In-Sn compound In₇Sn₂ [P-31m] by r²SCAN+SOC => volume 26.5 Å³ per atom
In₂SeS [Cm], +1% uniaxial deformation along [010] by rev-vdW-DF2 => volume 25.6 Å³ per atom
Nb-Ni-Al compound NbNi₄Al₅ [P4/mmm] by hybrid DFT (HSE06) => volume 12.7 Å³ per atom
Mn2Fe3 [Fmmm], at 6 GPa by MEAM (force field) => volume 11.6 Å³ per atom
Ag₂Ge₄Sb₅As [Cm] by DFT (r2SCAN) => volume 28.9 Å³ per atom
SnGeSSe [Pmmn] by DFT (PBEsol) => volume 22.6 Å³ per atom
CsK₂F₃ (cesium potassium fluoride) [P-3m1] by PET-MAD-S 1.6+D3(BJ) (machine-learned potential) => volume 21.0 Å³ per atom
ZrMnFeP2 [F222] by AM05 => volume 12.6 Å³ per atom
Sr-Pt-Al compound Sr₂PtAl [R3m], +1% uniaxial deformation along [11-20] by DFT (r2SCAN) => volume 34.2 Å³ per atom
Hf₂TaVC₄ (hafnium tantalum vanadium carbide) [Cmmm] by PET-OMat-S (machine-learned potential) => volume 11.4 Å³ per atom
LaH₂Br [R-3m] by DFT (LDA) => volume 17.5 Å³ per atom
SnSi₇ (tin silicide) [R3m], (0001) in-plane biaxial strain of -1% by GFN1-xTB (tight binding) => volume 22.7 Å³ per atom
Ca₂CuAuZn₄Sn₂ [Amm2] by HISS+SOC => volume 21.0 Å³ per atom
BaSi₂ (barium silicide) [I4₁/amd] by DFT (r2SCAN) => volume 25.8 Å³ per atom [experiment: BaSi2 (P-3m1): volume = 25.20 Å³/atom (diffraction)]
AsSeBr [P6₃mc] by rev-vdW-DF2 => volume 26.0 Å³ per atom
Zn2Hg2SSeTe2 [Fmm2] by PET-OMAD-S (machine-learned potential) => volume 27.3 Å³ per atom